Tm<sub>10</sub>S<sub>19</sub>(001) surface in P4<sub>2</sub>/n; the study of adsorption in HSE06+D4 (starting from r2SCAN+rVV10's structures); adsorption energy of O by HSE06+D4 0.88 eV; adsorption energy of S by HSE06+D4 0.10 eV; adsorption energy of O less that of S by HSE06+D4 0.778 eV
TlCuHfSe<sub>3</sub>(010) surface in Cmcm; DFT-r2SCAN; ionization energy 3.89 eV
VRh in Cmmm; DFT-r2SCAN; volume 13.4 Å³/atom; vs experiment: VRh (P4/mmm): volume 13.58 Å³/atom (diffraction)
Fe<sub>3</sub>Zn<sub>2</sub> in P-1; DFT-r2SCAN; largest atomic moment 2.79 μB; magnetisation 1.45 T; size of the spin polarisation at Fermi level 28 %; lead of parallel spins over the best other order 35 meV per magnetic atom
clinopyroxene NaScGe2O6, (11-1) surface plane; DFT-r2SCAN; surface energy 0.98 J/m2
antifluorite Rb<sub>2</sub>O in Fm-3m; DFT-r2SCAN; net moment 0.00 μB/atom
AgHg<sub>7</sub>In<sub>32</sub>Se<sub>24</sub> in P1; r2SCAN+rVV10; net moment 0.00 μB/atom
Y<sub>4</sub>TiN<sub>4</sub> in R-3m, neutral N monovacancy, under nitrogen-rich conditions; DFT-r2SCAN; defect formation energy 3.28 eV
AgW<sub>7</sub>Se<sub>16</sub> in Cm; r2SCAN+rVV10; volume 21.2 Å³/atom
Hg<sub>2</sub>CdTe<sub>3</sub> in Cc, Zn interstitial; the study of a defect (r2SCAN+rVV10, against HSE06's band edges); defect's formation energy in mid-gap, under the growth that favours it 0.96 eV; interstitial's formation energy in mid-gap, from its element 0.21 eV
ZrNbTe<sub>4</sub> in C2/m; vdW-DF3-opt2; energy of formation -0.64 eV/atom
Ag8Hg4Sn3TcSe16 in Cm, no. 8; r2SCAN+rVV10; energy of formation -0.22 eV/atom